PBEsol+SOC gives β′-ZnAg in #221 (-0.5% axial strain in the [111] direction) a computed energy band gap of 0.00 eV. Experimentally, unstrained ZnAg (phase not stated) has a band gap of 0 eV (metallic, no gap).
LAK gives a two-dimensional structure of Bi5SbS9 (isotropic in-plane strain of +1%) a VBM depth below vacuum of 6.48 eV.
PBE+D3(BJ) predicts that AlB3N4 in #25 (at a pressure of 3 GPa) has a first-shell B bond distance (max.) of 1.582 Å and a volume change of -6.777 %.
hybrid DFT (HSE06) gives tetragonal barium metatitanate a computed minimum direct band gap of 3.606 eV. Experiment gives it a smallest direct gap of 3.05 eV (tetragonal, single crystal, 298 K, from k^2 extrapolation, optical absorption edge).
DFT-PBEsol predicts that CuCs2SbF6 in #123 has a density ρ of 4.852 g/cm3, a nearest-neighbor distance averaged over all atoms of 2.328 Å, an a of 4.374 Å, a lattice parameter c of 10.11 Å and an average distance from the Sb site to its 6 nearest neighbors of 2.170 Å.
WC gives VSn2 in P6222 (remark: doubtful: it includes the strain energy of another functional's geometry) a formation energy of 0.11 eV atom⁻¹.
DFT-PBE predicts that cristobalite-type boron orthophosphate in #82 (-1.5% axial strain in the [110] direction) (remark: doubtful) has a directionally averaged hole effective mass (harmonic mean) of 3.843 m_0.
rev-vdW-DF2 gives Re4Te7S in #8 a density ρ of 9.599 g/cm3, a nearest-neighbor distance averaged over all atoms of 2.621 Å, an a of 28.60 Å, a length of lattice vector b of 3.316 Å, a lattice parameter c of 6.234 Å and a conventional-cell β of 102.2 degrees.
MACE-MPA-0 (machine-learned potential) predicts that MoW2Si6 in #12 (+1% equibiaxial strain in (010)) (remark: without LO-TO splitting) has a maximum zone-center phonon frequency (no LO-TO splitting) of 388 cm-1.
PET-OMat-S (machine-learned potential) predicts that FeB-type TiSi in Pnma (+1% uniaxial strain along [010]) has a strain energy per atom of 0.954 meV per atom and a uniaxial stress (tension positive) of 2.041 GPa.
revPBE+D3(BJ) predicts that Ba2SrF6 in #164 has a formation energy of -3.89 eV atom⁻¹.
PET-OMat-S (machine-learned potential) gives alpha-ZrSi in Pnma an atomic volume of 17.7 Å³ per atom. In the lab, it shows a volume of 17.41 Å³/atom (diffraction).
rigid-ion Morse (force field) gives MgZnO2 in P3m1 an atomic volume of 11.8 Å³ per atom.
PET-MAD-S 1.6 (machine-learned potential) gives BiNbLi2O6 in #148 ((11-20) biaxial strain, ε∥ = -3%, ε⊥ = 0) a lowest q = 0 optical phonon frequency ν_opt (minus sign if imaginary) of 33.73 cm-1.
r²SCAN+D3(BJ)-ATM predicts that CuAsCl4 in #12 (cell parameters taken from CuSbCl4) has a computed minimum direct band gap of 0.187 eV.
DFT-PBE predicts that Mn6SiGeC2 in #123 has an atomic volume of 10.7 Å³ per atom.
DFT-PBE gives NbRuSr2O6 in #87 (+1.5% equibiaxial strain in (001)) a net magnetic moment μ of 0.10 μB per atom.
rev-vdW-DF2 predicts that Ge3Sn2C3 in P3m1 (+3.6% uniaxial strain along [0001]) has a computed energy band gap of 0.00 eV.
DFT-PBE gives TaVO4 in #166 a net magnetic moment μ of 0.33 μB per atom.
TPSS gives Sn8NiPd in #21 an electronic DOS in a window of about ±0.2 eV centered on the Fermi energy of 0.341 states/eV per atom.
DFT-PBEsol predicts that W3Ta2N5 in #8 (+1.5% equibiaxial strain in (010)) has an electronic DOS in a window of about ±0.2 eV centered on the Fermi energy of 0.424 states/eV per atom, a strain energy per atom of 11.49 meV per atom and a mean biaxial stress (tension positive) of 11.85 GPa.
GFN1-xTB (tight binding) gives GeSi5N8 in Pm (+1.5% uniaxial strain along [010]) a computed minimum direct band gap of 4.117 eV.
DFT (LDA) predicts that a two-dimensional structure of GaBiSeTe2 has an electron affinity of 4.66 eV.
mBJ predicts that AlIn2N3 in #156 (+2% equibiaxial strain in (0001)) has a computed minimum direct band gap of 1.305 eV.